TbMoO4Cl (C2/m); the Bethe-Salpeter equation for an X-ray absorption spectrum (on r2SCAN's bands); cross-section at the first peak of the Cl K edge by the Bethe-Salpeter equation 0.16 Mb
CsGdBeTe3 (Cmcm); r²SCAN; free path beyond which half of the heat is carried at 300 K by the Boltzmann equation in r2SCAN 8.4 nm; share of the heat-carrying phonons' scattering that is by four-phonon collisions at 300 K by the Boltzmann equation in r2SCAN 13.9 %
beta-NaGaO2(100) surface; r²SCAN; ionization potential 5.1 eV
In6Se7 (P21/m), (10-2) surface; r2SCAN+rVV10; surface energy 0.4 J/m²
HoCuAs2 (P4/nmm); r²SCAN; volume 18 Å³ per atom [measured: volume 18.34 Å³/atom (diffraction)]
CdTi2O5 (Cmcm), gap: HSE06, wavelength: 589, thickness: 500; an independent-particle absorption spectrum (r2SCAN, shifted to HSE06's gap); calculated height of the onset of absorption above the band gap 0.03 eV; refractive index at 589 nm 1.95; birefringence at 589 nm 0.167
Sc4SiTe3 (P2/c); r2SCAN+rVV10; density 5.07 g/cm³; energy above competing phases 4 meV/atom; cohesive energy 4.88 eV/atom; states at Fermi level 0.45 per eV per atom
Ni7Be (Fm-3m); r²SCAN; volume 10 Å³ per atom
MgHgCd2Se4 (I-42m); TASK; calculated excess of the least direct gap over the band gap in TASK 0.00 eV
VOs(211) surface (Pm-3m); r²SCAN; surface energy 3.1 J/m²
HfZr2Cu (Cmcm); r²SCAN; volume 20 Å³ per atom
Sr2Pd (Pnma); r2SCAN+rVV10; net magnetic moment 0.0 μB per atom
NiVO4 (C2/m); r2SCAN+U; formation energy -1.7 eV per atom
BaSe3 (P-421m); HSE06, with r2SCAN's spin-orbit correction; calculated band gap in the photodiode 1.85 eV
Sr2CuGa (R3m); r²SCAN; formation energy -0.3 eV per atom
β-CdC2O4(10-1) surface; r2SCAN+rVV10; surface energy 0.5 J/m²
BaLaGaO4 (P212121); DD-r2SCANH with spin-orbit coupling; excess of the least direct gap over the band gap by DD-r2SCANH 0.01 eV
InAlO3 (P63/mmc), temperature: 300, grain: 20; Boltzmann equation in PBEsol; mean lattice thermal conductivity at 300 K by the Boltzmann equation in PBEsol 27.25 W/(m K); lattice thermal conductivity in its worst direction at 300 K by the Boltzmann equation in PBEsol 24.93 W/(m K); ratio of the best direction's lattice thermal conductivity to the worst's at 300 K by the Boltzmann equation in PBEsol 1.14; mean width of the phonons, as a share of their frequency, at 300 K by the Boltzmann equation in PBEsol 1.10 %; share of the lattice thermal conductivity that is tunnelling between modes at 300 K by the Boltzmann equation in PBEsol 1.08 %; mean lattice thermal conductivity in grains of 20 nm at 300 K by the Boltzmann equation in PBEsol 8.35 W/(m K)
Ca2Ti3O8 (C2/m); r²SCAN; lattice thermal conductivity in its best direction at 300 K by the Boltzmann equation in r2SCAN 3.66 W/(m K)
BiTeSe (C2/m); HSE06, intrinsic part, bands filled at 300 K; spin Hall conductivity in HSE06 -12 ħ/e S/cm; spin Hall conductivity in HSE06 with the spin along its own flow 46 ħ/e S/cm
Na7SbO6 (R3); r2SCANh; net magnetic moment 0.0 μB per atom
Ca5Bi2Sb2 (Cmce); r2SCAN+rVV10; net magnetic moment 0.0 μB per atom
Sr3Ga2As4 (C2/c); HSE06; calculated band gap 1.4 eV
ZnIn (Cmcm), spin-orbit: if heavy; r²SCAN; resistivity at 300 K of a square wire 8 nm wide in r2SCAN, with any correction for spin-orbit coupling 20.1 μΩ cm